First-principles data

MgZn3SSe3 (#8), Au_Mg center, 1 in 4 | mBEEF (remark: doubtful: it includes the strain energy of another functional's geometry) | substitutional energy 4.03 eV
B1 SrO, Bi_Sr center, 1 in 16 | TPSS (remark: doubtful: the moment doesn't fit the electron count, so bands are partly filled on this k-mesh) | M_tot per cell 0.778 μ_B | maximum site-projected spin moment 0.026 μ_B
GeSi5 (#11), (010) slab, 7.7 Å film, hydrogen-capped | HSE06 | calculated VBM–CBM gap 1.82 eV
Mn3SnC (#221) | HSE06 | maximum site-projected spin moment 2.984 μ_B; vs measured: ordered moment = 2.5 μB (cubic antiperovskite, for Mn, 6 K, neutron powder diffraction)
Pb4SnSe4Te (#8), (010) slab, 4.3 Å film | HSE12s | calculated minimum vertical band gap 1.787 eV; vs measured: bulk Pb4SnSe4Te (alloy, Fm-3m): band gap = 0.14 eV (300 K, handbook value)
MoAl12 (#204), Al_i^× center, 52-atom cell | optB88-vdW (remark: doubtful) | density of states within about 0.4 eV of the Fermi energy 0.318 states/eV per atom
Ga4GeSb2Te (#121) | r²SCAN | a-axis lattice constant 6.048 Å | unit-cell edge length c 12.10 Å
MnCu2Al Heusler alloy (#225) | TM (remark: doubtful: it includes the strain energy of another functional's geometry) | formation energy from the elements -0.14 eV per atom
Hf2Ta2S4Te3Se, atomically thin sheet | MACE-MPA-0 (machine-learned potential) | mixing energy relative to isostructural HfTaS2Se2 and HfTaS2Te2 sheets -4.113 meV/atom
Ta4Rh3 (#191), N_i^× center, 28-atom cell, Ta-rich | r²SCAN+D3(BJ)-ATM (remark: doubtful: it includes the strain energy of another functional's geometry) | formation energy -0.95 eV
ZrSnS3Se (P3m1), Pb substituting for Sn (site 1 of 2), 1 in 6 | LDA (remark: doubtful: it includes the strain energy of another functional's geometry) | substitutional energy 1.28 eV
Ba2AgAuPb12 (I4/mmm) | BEEF-vdW | density of states within about 0.4 eV of the Fermi energy 0.404 states/eV per atom
CsKCd2P2 (P-3m1) | PET-MAD-S 1.6 (machine-learned potential) (remark: without LO-TO splitting) | highest optical phonon frequency at Γ 261 1/cm
FeGe2 (#140), Au_Fe center, 1 in 8 | r²SCAN | density of states within about 0.4 eV of the Fermi energy 0.419 states/eV per atom | spin polarisation near the Fermi level -10.67 % | M_tot per cell 11.43 μ_B | maximum site-projected spin moment 2.334 μ_B
TiV2C2 (#166), (11-20) slab, 10.3 Å film | r²SCAN+D3(BJ) | work function Φ 3.49 eV
Ag3TeSeS2F (#8) | PBEsol | mean atomic volume 22.6 Å^3/atom